crystal; space group; case; measured; theory; remark; result
orthorhombic Pr2Ga2Ge; Cmcm, no. 63; -; -; r2SCAN meta-GGA; -; energy of formation -0.86 eV per atom
CsTi3Bi5; P6/mmm; -; -; the Boltzmann equation for a metal (on r²SCAN's electron-phonon coupling, with PBEsol's spin-orbit correction); -; "mean free path of electrons at 300 K in r2SCAN, with any correction for spin-orbit coupling 5.9 nm; phonon-limited resistivity at 300 K 44.23 μΩ cm; resistivity at 300 K of a square wire 8 nm wide in r2SCAN, with any correction for spin-orbit coupling 38.9 μΩ cm; Drude lifetime of the electrons at 300 K in r2SCAN, with any correction for spin-orbit coupling 9.4 fs; ratio of the highest to the lowest resistivity by direction in r2SCAN, with any correction for spin-orbit coupling 164.17; phonon-limited resistivity at 300 K along the best direction in r2SCAN, with any correction for spin-orbit coupling 29.58 μΩ cm"
hexagonal NbBe2; P6_3/mmc, no. 194; -; -; r²SCAN+rVV10, from the Fermi surface; -; mean plasma frequency 3.39 eV
YAG garnet; -; (110) surface; -; r2SCAN meta-GGA; -; surface energy 2.31 J/m²
trigonal indium tellurate (In2TeO6); P321, no. 150; (03-32) surface; -; r2SCAN meta-GGA; -; surface energy 1.39 J/m²
trigonal BaNi2F6; P-31m, no. 162; -; -; HSE06 hybrid DFT; without scattering by spins; "lattice thermal conductivity along a at 300 K by the Boltzmann equation in HSE06 3.39 W/(m K); lattice thermal conductivity along b at 300 K by the Boltzmann equation in HSE06 3.39 W/(m K); lattice thermal conductivity along c at 300 K by the Boltzmann equation in HSE06 2.72 W/(m K); mean lattice thermal conductivity with one isotope of each element at 300 K by the Boltzmann equation in HSE06 3.18 W/(m K); lattice thermal conductivity in its best direction at 300 K by the Boltzmann equation in HSE06 3.39 W/(m K)"
monoclinic Ag4HgI6; Cc, no. 9; -; -; r2SCAN meta-GGA; -; volume 37.0 Å³ per atom
rhombohedral InCr(BO3)2; R-3, no. 148; (10-14) surface; -; r²SCAN+U; -; surface energy 1.06 J/m²
tetragonal Cu2InGaS4; I-42m, no. 121; -; -; r²SCANh; -; volume 19.8 Å³ per atom
Nb2PtTe6; C2/m; -; -; r²SCAN+D4; -; energy of formation -0.48 eV per atom
CaBi2; Cmcm; (150) surface; -; r²SCAN+rVV10; -; surface energy 0.63 J/m²
monoclinic La3Cu2; C2/m, no. 12; (20-3) surface; -; r2SCAN meta-GGA; -; work function 2.62 eV
orthorhombic LiCaP; Pnma, no. 62; -; -; r²SCAN+U; -; "shear modulus 40 GPa; Young's modulus 95 GPa"
hexagonal Zr6FeTe2; P-62m, no. 189; -; -; r²SCAN, with independent particles; -; "film's extinction coefficient k at 248 nm 2.27; film's refractive index n at 248 nm 1.89"
monoclinic Bi3AsS3; P2_1/m, no. 11; -; -; r2SCAN meta-GGA; -; net moment 0.00 μB per atom
Sc5O; C2/c; -; -; r2SCAN meta-GGA; -; "mean ε2 of the transitions between bands from 800 to 2500 nm 29.9; mean absorption of a small sphere in water from 700 to 1350 nm 7.2 μm² per μm³; mean absorption of a small sphere in water from 400 to 700 nm 21.6 μm² per μm³"
scheelite-type calcium tungstate; -; -; thermal conductivity = 4.6 W/(m K) (single crystal); Boltzmann equation in r²SCAN; -; "share of the lattice thermal conductivity that is tunnelling between modes at 300 K by the Boltzmann equation in r2SCAN 12.77 %; ratio of the best direction's lattice thermal conductivity to the worst's at 300 K by the Boltzmann equation in r2SCAN 1.10; lattice thermal conductivity in its worst direction at 300 K by the Boltzmann equation in r2SCAN 2.66 W/(m K); mean width of the phonons, as a share of their frequency, at 300 K by the Boltzmann equation in r2SCAN 2.76 %; mean lattice thermal conductivity in r2SCAN at 300 K 2.83 W/(m K)"
monoclinic Sc6Co2H; P2_1/c, no. 14; -; -; r2SCAN meta-GGA; -; net moment 0.00 μB per atom
orthorhombic SnVO4; Cmmm, no. 65; -; -; derived from Berry phases for the Born charges (r²SCAN+U); -; largest principal Born charge of V 7.23 e
monoclinic zirconia; P2_1/c, no. 14; -; band gap = 5.5 eV; DD-r²SCANH with spin-orbit coupling; -; calculated band gap 5.95 eV
orthorhombic sodium orthoniobate (Na3NbO4); Pmn2_1, no. 31; -; -; r²SCAN+U; -; net moment 0.00 μB per atom
trigonal GaGeO3; P-31m, no. 162; -; -; PBEsol, with HSE06's band energies; -; "weighted electron mobility, the mobility times the density-of-states mass to the power 3/2 39 cm²/(V s); electron mobility along c 240 cm²/(V s)"
orthorhombic KGaSb4; Pnma, no. 62; -; -; HSE06 hybrid DFT; -; calculated band gap 0.80 eV
orthorhombic nickel orthovanadate (Ni3V2O8); Cmce, no. 64; -; band gap = 2.29 eV (Kagome staircase, single crystal, 300 K, optical absorption); r2SCAN meta-GGA; -; calculated least direct gap 2.11 eV